Calculated properties

Bi2Sb2STe5 (Cm), Mg substituting for Sb (site 1 of 2), 1 in 6; PBE+D3(BJ); theoretical width of the largest electronic gap close to E_F: 0.502 eV; theoretical highest occupied to lowest unoccupied eigenvalue gap: 0.000 eV
Cu5Ag3O4 (P2/m, No. 10), neutral Cu vacancy (8-fold site), 24-atom cell; PBE+D3(BJ); theoretical width of the largest electronic gap close to E_F: 0.496 eV; theoretical highest occupied to lowest unoccupied eigenvalue gap: 0.000 eV
ZnCdMgO3 (P3m1, No. 156), Li-for-Mg substitution, 1 in 4; hybrid DFT (HSE06); theoretical width of the largest electronic gap close to E_F: 1.839 eV; theoretical highest occupied to lowest unoccupied eigenvalue gap: 0.000 eV
SnSi2Ge3 (Cm, No. 8); r2SCAN+rVV10; theoretical width of the largest electronic gap close to E_F: 0.434 eV; theoretical highest occupied to lowest unoccupied eigenvalue gap: 0.434 eV
Y2ScInN4 (Cm); DFT (PBE); theoretical width of the largest electronic gap close to E_F: 0.985 eV; theoretical highest occupied to lowest unoccupied eigenvalue gap: 0.985 eV
massicot (PbO); DFT (r2SCAN); theoretical width of the largest electronic gap close to E_F: 2.304 eV; theoretical highest occupied to lowest unoccupied eigenvalue gap: 2.304 eV [expt.: band gap = 2.5 eV (orthorhombic beta)]
ordered Mg0.5Zn0.5O (P3m1, No. 156), neutral Mg antisite on the Zn site, 36-atom cell; DFT (PBE); theoretical width of the largest electronic gap close to E_F: 1.888 eV; theoretical highest occupied to lowest unoccupied eigenvalue gap: 1.888 eV [expt.: Mg0.5Zn0.5O (alloy): band gap = 4.5 eV (film, metastable solid solution)]
SnO2, sheet; hybrid DFT (HSE06); theoretical width of the largest electronic gap close to E_F: 4.186 eV; theoretical highest occupied to lowest unoccupied eigenvalue gap: 4.186 eV
Li2CdZnP2 (R3m); DFT (r2SCAN); theoretical width of the largest electronic gap close to E_F: 1.322 eV; theoretical highest occupied to lowest unoccupied eigenvalue gap: 1.322 eV
Mo4Se3Te5 (Cm), As substituting for Te (site 3 of 5), 5% As; DFT (LDA); theoretical width of the largest electronic gap close to E_F: 0.375 eV; theoretical highest occupied to lowest unoccupied eigenvalue gap: 0.000 eV
zinc-blende AlAs (F-43m), Si substituting for Al, 1 in 27; BLYP; theoretical width of the largest electronic gap close to E_F: 1.371 eV; theoretical highest occupied to lowest unoccupied eigenvalue gap: 0.000 eV [expt.: undoped AlAs (F-43m): band gap = 2.17 eV (298 K)]
Hf2Rb2O5 (P4/mmm, No. 123), neutral Rb vacancy (8-fold site), 36-atom cell; DFT (PBE) (remark: doubtful: the moment doesn't fit the electron count, so bands are partly filled on this k-mesh); theoretical width of the largest electronic gap close to E_F: 2.482 eV; theoretical highest occupied to lowest unoccupied eigenvalue gap: 0.000 eV
TiSi2O6 (C2, No. 5), neutral Si antisite on the Ti site, 36-atom cell; DFT (PBE); theoretical width of the largest electronic gap close to E_F: 4.115 eV; theoretical highest occupied to lowest unoccupied eigenvalue gap: 4.115 eV
fluorite CaF2, neutral Cu at an interstitial site, 24-atom cell; DFT (PBEsol); theoretical width of the largest electronic gap close to E_F: 1.771 eV; theoretical highest occupied to lowest unoccupied eigenvalue gap: 0.239 eV [expt.: undoped CaF2 (Fm-3m): band gap = 12.1 eV (bulk)]
ordered ZnSe0.5Te0.5 (P3m1, No. 156), neutral Te interstitial, 36-atom cell; mBJ; theoretical width of the largest electronic gap close to E_F: 1.492 eV; theoretical highest occupied to lowest unoccupied eigenvalue gap: 1.492 eV [expt.: undoped ZnSe0.5Te0.5 (alloy, F-43m): band gap = 2.12 eV]
Bi3Sb3Se4Te5, neutral Se vacancy (next to 2 Bi and 4 Sb) in a sheet, 30-atom cell; DFT (LDA); theoretical width of the largest electronic gap close to E_F: 0.366 eV; theoretical highest occupied to lowest unoccupied eigenvalue gap: 0.000 eV
1T-HfS2; r2SCAN+D3(BJ); theoretical width of the largest electronic gap close to E_F: 1.352 eV; theoretical highest occupied to lowest unoccupied eigenvalue gap: 1.352 eV [expt.: band gap = 1.9 eV]
InSc2N3 (Immm, No. 71), neutral Sc antisite on the In site, 30-atom cell; DFT (PBE); theoretical width of the largest electronic gap close to E_F: 1.053 eV; theoretical highest occupied to lowest unoccupied eigenvalue gap: 1.053 eV
Na2Sb4O11 (R-3c, No. 167), neutral Na vacancy, 34-atom cell; r2SCAN0; theoretical width of the largest electronic gap close to E_F: 2.381 eV; cell spin magnetic moment: 0.995 μ_B; max. atomic spin moment m_s: 0.173 μ_B
InAl2P2As (Cm, No. 8); DFT (PBE); theoretical width of the largest electronic gap close to E_F: 1.336 eV; theoretical highest occupied to lowest unoccupied eigenvalue gap: 1.336 eV
AlSb (I-4m2), under +1.6% of biaxial strain in the (001) plane; DFT (PBE); theoretical width of the largest electronic gap close to E_F: 0.988 eV; theoretical highest occupied to lowest unoccupied eigenvalue gap: 0.988 eV [expt.: unstrained AlSb (F-43m): band gap = 1.6 eV (300 K)]
ordered HgSe0.75Te0.25 (P3m1, No. 156); PBEsol0; theoretical width of the largest electronic gap close to E_F: 0.672 eV; theoretical highest occupied to lowest unoccupied eigenvalue gap: 0.672 eV
TiGeO4 (Cmmm), neutral O vacancy (next to 1 Ge and 2 Ti), 24-atom cell; DFT (r2SCAN); theoretical width of the largest electronic gap close to E_F: 1.466 eV; theoretical highest occupied to lowest unoccupied eigenvalue gap: 1.466 eV
Ca2NBr (R-3m), neutral Br interstitial, under +2.25% of biaxial strain in the (0001) plane (on the ordered crystal's own axes), 28-atom cell; HSE06@PBE (remark: doubtful); theoretical width of the largest electronic gap close to E_F: 2.663 eV
Pb3S2Se (P-3m1, No. 164), Sn-for-Pb substitution (site 1 of 4), 1 in 18; PBE0@PBE; theoretical width of the largest electronic gap close to E_F: 1.045 eV; theoretical highest occupied to lowest unoccupied eigenvalue gap: 1.045 eV
NaMgBO3 (C2/c), Ge substituting for B, 16.7% Ge; DFT (r2SCAN); theoretical width of the largest electronic gap close to E_F: 2.224 eV; theoretical highest occupied to lowest unoccupied eigenvalue gap: 1.366 eV
ZnSe; HSE06@PBE; theoretical width of the largest electronic gap close to E_F: 2.108 eV; theoretical highest occupied to lowest unoccupied eigenvalue gap: 2.108 eV [expt.: band gap = 2.82 eV]
LaYO3 (P3m1); hybrid DFT (HSE06); theoretical width of the largest electronic gap close to E_F: 5.550 eV; theoretical highest occupied to lowest unoccupied eigenvalue gap: 5.550 eV
HfGe2Si3N8 (C2, No. 5), neutral Ge vacancy, 28-atom cell; PBE0@PBE; theoretical width of the largest electronic gap close to E_F: 2.663 eV; theoretical highest occupied to lowest unoccupied eigenvalue gap: 2.663 eV
Li2ZrTeO6 (R3), Se substituting for Te, 1 in 4; hybrid DFT (HSE06); theoretical width of the largest electronic gap close to E_F: 3.970 eV; theoretical highest occupied to lowest unoccupied eigenvalue gap: 3.970 eV [expt.: undoped Li2ZrTeO6 (R3): band gap = 4.08 eV]
ordered Mo0.5W0.5S2 (P-6m2, No. 187), vanadium-for-Mo substitution, under -1% of biaxial strain in the (0001) plane, 1 in 4; PBE+D3(BJ); theoretical width of the largest electronic gap close to E_F: 0.708 eV; theoretical highest occupied to lowest unoccupied eigenvalue gap: 0.000 eV [expt.: undoped Mo0.5W0.5S2 (alloy, P63/mmc): band gap = 1.4 eV (photoluminescence at ambient conditions)]
SnGeO4 (P2/c), neutral O vacancy (next to 2 Ge and 1 Sn), 24-atom cell; DFT (LDA); theoretical width of the largest electronic gap close to E_F: 1.483 eV; theoretical highest occupied to lowest unoccupied eigenvalue gap: 1.483 eV